Computed values

According to r²SCAN+rVV10, PbAc2S4 [I-42d] has a field gradient Vzz (Pb) of 12.3 ×10²¹ V/m², a field gradient's asymmetry (Pb) of 0.00, a field gradient Vzz (Ac) of 13.3 ×10²¹ V/m², a field gradient's asymmetry (Ac) of 0.35, a field gradient Vzz (S) of 3.29 ×10²¹ V/m² and a field gradient's asymmetry (S) of 0.76. At the r²SCAN level, MgZrMoO6 [P42nm, No. 102] shows a density of 4.90 g/cm³. According to r²SCAN+rVV10 shifted to the HSE06 gap, K3BAs2 [C2/c, No. 15] has a refractive index at 589 nm (along b) of 2.08, a refractive index at 589 nm (at 50° from c) of 2.08 and a refractive index at 589 nm (at 28° from a) of 3.24. At the r²SCAN+rVV10 level, C12H16S2 [Pc] shows a mean electron mass of 3.70 m_e. At the r²SCAN level, LaIrGe2Si [I4mm, No. 107] shows an energy of formation of -0.80 eV/atom. According to r²SCAN+rVV10, Tl2Au2P2Se6 [C2/m, No. 12] has an electron density of states mass of 0.49 m_e, an effective density of conduction states at 300 K of 8.6e+18 per cm³, a distance to the next conduction band of 0.29 eV, a hole mass of 0.83 m_e, a hole density of states mass of 1.4 m_e and an effective density of valence states at 300 K of 4e+19 per cm³. According to r²SCAN+rVV10, Sr3AgN [Pm-3m, No. 221] has a bulk modulus of 42 GPa. At the r²SCAN+U+rVV10 level, Tl2Cu3(AsF6)F6 [R-3m, No. 166] shows a mean Bader charge (Tl) of 0.90 e, a mean Bader charge (Cu) of 1.22 e, a mean Bader charge (As) of 3.25 e and a mean Bader charge (F) of -0.72 e. At the r²SCAN+rVV10 level, CH10BN3 [I41/amd] shows a volume of 8.4 Å³/atom. Experiment gives it a volume of 9.17 Å³/atom (296 K, diffraction). At the r²SCAN+rVV10 level, MnVSe4 [P2/m, No. 10] shows a nearest neighbours (Mn–Se) of 2.47 Å and a nearest neighbours (V–Se) of 2.50 Å. At the HSE level, InBi [Immm, No. 71] shows a computed band gap of 0.00 eV. According to HSE, KIn2TiBr6 [P-1] has a computed least direct gap of 2.43 eV. According to r²SCAN, CaNi2Si3 [Cmcm] has a resistivity times mean free path along worst axis of 50.2 ×10⁻¹⁶ Ω m². According to r²SCAN, EuGa4 [I4/mmm, No. 139] has a mean Bader charge (Eu) of 1.31 e and a mean Bader charge (Ga) of -0.33 e. According to r²SCAN+U, YMn2PaO8 [C2, No. 5] has a net moment of 0.50 μB/atom. At the r²SCAN+U level, Np3CmO8 [P-1, No. 2] shows an energy of formation of -3.56 eV/atom.